crystal, symmetry, case, measured, method, remark, result
K2CuNbSe4, Fddd, "(010) slab, 10.0 Å film", -, DFT-PBEsol, -, IP 4.64 eV
zinc blende GaSb, -, "substitutional Rh impurity at the Ga site, 1 in 16", -, DFT-PBEsol, doubtful, substitutional energy 1.19 eV
ScNb2B4, Immm, "(010) slab, 5.0 Å film", -, DFT-PBEsol, -, γ_surf 3.94 J/m²
Ca2AsI, R-3m, "(11-20) slab, 10.8 Å film", -, AM05, -, E_vac − E_CBM 2.09 eV
La2YBiTe2, C2, -, -, DFT-PBEsol, -, mean density of states in a window of roughly ±0.4 eV centred on E_F 0.575 states/eV per atom; polycrystalline shear modulus in the Voigt-Reuss-Hill approximation 28.03 GPa; Hill-averaged Young's modulus 72.84 GPa; ΔE_mix vs. Immm Y3BiTe2 and Immm La3BiTe2 9.803 meV per atom; ν (Hill average) 0.299; longitudinal sound speed in the polycrystalline material 3.690 km/s
BeCdSn2As4, I-42m, -, -, PBE0, -, theoretical largest spacing between adjacent energy levels near the Fermi level 1.371 eV; theoretical highest occupied to lowest unoccupied eigenvalue gap 1.371 eV
Cs2InBr5, P4/mmm, -, -, DFT (LDA), doubtful: it includes the strain energy of another functional's geometry, E_form -1.60 eV per atom
YBiO3, R-3, "(0001) slab, 4.9 Å film", "YBiO3 (defective fluorite-type cubic, Fm-3m): smallest direct gap = 3.6 eV (film, spectroscopic ellipsometry and optical transmission)", DFT-HSE06, -, theoretical energy gap 2.72 eV
HfMn2Pt9, P4/mmm, "neutral Pt vacancy (site 4 of 4), 24-atom cell", -, BLYP, -, mean density of states in a window of roughly ±0.4 eV centred on E_F 0.693 states/eV per atom; spin polarisation in the vicinity of the Fermi level 25.18 %; net μ_spin per cell 16.82 μ_B; maximum atom-resolved spin moment 3.776 μ_B
Nb3Sb2Te5, I-43m, "substitutional Pb impurity at the Sb site, 1 in 8", -, r²SCAN+rVV10, -, substitutional energy 1.02 eV
LaPdAs, P63/mmc, "(11-20) slab, 6.5 Å film", -, DFT-PBEsol, -, mean density of states in a window of roughly ±0.2 eV centred on E_F 0.226 states/eV per atom
WPd3, -, "(100) surface slab, about 9 Å thick ({0001} on the underlying hexagonal axes), with Pt for the outermost Pd", -, DFT-HSE06, -, mean density of states in a window of roughly ±0.2 eV centred on E_F 0.465 states/eV per atom
LaTi2FeO6, R3, "neutral Fe vacancy, 40-atom cell", -, DFT-r2SCAN, -, average outward displacement of the defect's nearest neighbors 0.169 Å; largest host-atom relaxation distance 0.232 Å
NbGeAs, P4/nmm, "(100) slab, 10.7 Å film", -, r²SCAN+D3(BJ), -, γ_surf 1.98 J/m²
ScMoCr4, F-43m, -, -, DFT-r2SCAN, -, mean density of states in a window of roughly ±0.4 eV centred on E_F 0.678 states/eV per atom
In3Ga2Al2Sb7, Cm, "neutral Sb vacancy (site 5 of 7), 42-atom cell, from the pure elements", -, r²SCAN+rVV10, doubtful: it includes the strain energy of another functional's geometry, formation energy E_f 2.52 eV